Computed values

| formula | symmetry | system | lab value | method | remark | longitudinal wave speed cL in a polycrystal [km s⁻¹] | aggregate shear-wave velocity VS [km s⁻¹] | ΘD (elastic) [K] |
|---|---|---|---|---|---|---|---|---|
| strontium gallium bismuth oxide Sr2GaBiO6 | Fm-3m, #225 | using the Sr2GaTaO6 cell parameters | - | DFT (PBEsol) | doubtful | 6.501 | 3.634 | 522.3 |
| lithium barium rhenium oxide LiBa2ReO6 | Fm-3m, #225 | using the LiSr2ReO6 cell parameters | - | MACE-MPA-0 (machine-learned potential) | - | 5.394 | 2.792 | 401.0 |
| gold indium sulfide AuIn5S8 | F-43m, #216 | - | - | PET-MAD-S 1.6 (machine-learned potential) | - | 4.367 | 2.015 | 238.3 |
| BaSnO3 (barium stannate) | Pm-3m, #221 | using the BaPbO3 cell parameters | BaSnO3 (cubic, Pm-3m): longitudinal speed of sound = 6150 m/s (single crystal, 298 K, flux-grown); unstrained BaSnO3 (cubic, Pm-3m): transverse speed of sound = 3333 m/s (single crystal, 298 K), Debye temperature = 522 K (ceramic, from elastic constants, about 95% dense, ultrasonic pulse-echo) | MACE-MPA-0 (machine-learned potential) | - | 4.817 | 3.091 | 397.2 |
| Mg4Al6O12S | I-43m, #217 | using the Cd4Al6O12S cell parameters | - | SevenNet-l3i5+D3(BJ) (machine-learned potential) | - | 7.471 | 4.384 | 583.3 |
| calcium strontium titanium oxide CaSrTi2O6 | Fm-3m, #225 | - | - | rigid-ion Morse (force field) | - | 8.245 | 4.718 | 686.5 |
| cubic ZrO2 | Fm-3m | - | ZrO2 (phase not stated): longitudinal speed of sound = 7020 m/s (ceramic, sample density 5.70 g/cm3), transverse speed of sound = 3660 m/s, or 3.66 km/s (ceramic, sample density 5.70 g/cm3) | PET-MAD-S 1.6 (machine-learned potential) | - | 8.234 | 4.615 | 688.8 |
| scandium ruthenium carbide ScRu3C | Pm-3m, #221 | - | - | PET-OMat-S (machine-learned potential) | - | 6.938 | 4.060 | 562.0 |
| zinc carbide Zn2C | Fm-3m, #225 | - | - | PET-MAD-S 1.6 (machine-learned potential) | - | 5.945 | 3.218 | 477.0 |
| magnesium titanium tin oxide Mg4TiSnO8 | F-43m, #216 | - | - | MACE-MPA-0 (machine-learned potential) | - | 7.596 | 4.121 | 610.8 |
| face-centered cubic nickel | - | - | longitudinal speed of sound = 6.04 km/s (polycrystal, 295 K), transverse speed of sound = 3078 m/s, or 3.078 km/s (polycrystal, hard), Debye temperature = 450 K (calorimetric, low-temperature limit) | CHGNet 0.3.0 (machine-learned potential) | - | 5.826 | 2.753 | 417.9 |
| L12 Pt3Ge | Pm-3m | - | - | PET-OMAD-S (machine-learned potential) | - | 4.175 | 1.843 | 251.4 |
| copper nickel iron sulfide CuNi4FeS8 | F-43m, #216 | - | - | MACE-MPA-0 (machine-learned potential) | - | 6.026 | 3.165 | 425.6 |
| L21 Co2FeGa | - | - | - | PET-OMat-S (machine-learned potential) | - | 5.956 | 3.146 | 461.2 |
| Mn4N (tetramanganese nitride) | Pm-3m, #221 | - | - | PET-OMat-S (machine-learned potential) | - | 6.941 | 4.061 | 611.8 |
| sphalerite-type cadmium telluride | - | - | longitudinal speed of sound = 3.35 km/s (zincblende), transverse speed of sound = 1.7 km/s (zincblende, 300 K), Debye temperature = 160 K (zincblende, calorimetric, low-temperature limit) | PET-MAD-S 1.6 (machine-learned potential) | - | 2.949 | 1.276 | 130.9 |